DFT results

As measured, ScNbO4 (P2/c) has an optical gap of 4.8 eV (from a fit with excitons, not a Tauc plot, at room temperature, by diffuse reflectance, on a powder). When ScNbO₄ in P4̄m2 (pressurized to 2 GPa) is calculated with GW (G0W0 from PBE), the computed bandgap is 3.01 eV.
We ran LDA on Zn₃GeO₄ in Cm (remark: doubtful: the gap is so narrow that the bands may be inverted) and found that its orientationally averaged effective hole mass (harmonic average) is 2.138 m_e.
Experimentally, unstrained BaTiO3 (Pm-3m) has a band gap of 3.41 eV (thermal gap from high-temperature equilibrium conductivity (above 600 C), conductivity minimum vs PO2). We ran PBE on cubic BaTiO₃ in Pm3̄m (biaxial ε∥ = +1%, (001) plane) and found that its computed direct gap Eg,dir is 1.850 eV.
We ran PBEsol on ZrFeH2 in Cmmm (remark: doubtful) and found that its largest local magnetic moment (spin contribution) is 0.461 Bohr magnetons.
We ran AM05 on HfSi2O6 in C222 and found that its computed bandgap is 5.21 eV.
We ran MS2 on MnFe₂Ni₉ in P4/mmm and found that its net magnetization is 1.39 μB/atom.
When K₂ZrWO₆ in P4/mmm (biaxial ε∥ = -1.6%, (100) plane) is calculated with PBEsol, the electronic density of states near the Fermi level (within about 0.2 eV) is 0.102 states/eV per atom, the energy relative to the unstrained structure is 9.537 meV atom⁻¹ and the mean in-plane stress (negative in compression) is -7.063 GPa.
In experiments on ZnGa2S4 (defect chalcopyrite, I-4), the density is 3.8 g/cm³ (structure uncertain). We ran PBEsol on ZnGa₂S₄ in P1 and found that its ρ is 3.842 g/cm3, its unit-cell parameter a is 6.434 Å, its cell parameter along the b axis is 6.434 Å and its unit-cell parameter c is 7.395 Å.
When HfWO₅ in I4mm is calculated with PBE, the lowest optical phonon frequency at Γ (imaginary shown as negative) is -165.5 1/cm.
When Pb₃HgS₂Se₂ in Cm is calculated with r2SCAN, the V/N is 32.8 Å3/atom.
When InGaSeTe in R3m is calculated with optB88-vdW, the V/N is 31.1 Å3/atom.
When SnGeS₂ in Cm is calculated with PBEsol (remark: without LO-TO splitting), the highest optical phonon frequency at Γ is 235 1/cm.
When Al4P3As in I-42m is calculated with PET-OMAD-S (machine-learned potential), the formation energy per atom is -0.53 eV/atom.
When BeZnSe₂ in P3m1 (under +3% shear between [0001] and [112̄0]) is calculated with revPBE, the energy relative to the unstrained structure is 1.715 meV atom⁻¹ and the τ is 0.857 GPa.
In the lab, unstrained WMoS4 (alloy, P63/mmc) shows a smallest direct gap of 1.92 eV (80 K, reflectance). When WMoS₄ in P6̄m2 (biaxial ε∥ = -1.5%, (0001) plane) is calculated with mBJ, the computed direct gap Eg,dir is 1.704 eV.
We ran PBE on NbSiC₂ in P6₃mc and found that its ρ is 4.849 g/cm3, its average nearest-neighbour interatomic distance is 1.968 Å, its unit-cell parameter a is 3.209 Å, its unit-cell parameter c is 11.13 Å and its mean Nb-site bond distance (CN = 4) is 2.084 Å.